DFT results

| formula | symmetry | functional | calculated electronic band gap [eV] | measured |
|---|---|---|---|---|
| monoclinic SiP | No. 12 | rVV10 | 0.92 | SiP (Cmc21): band gap 1.71 eV |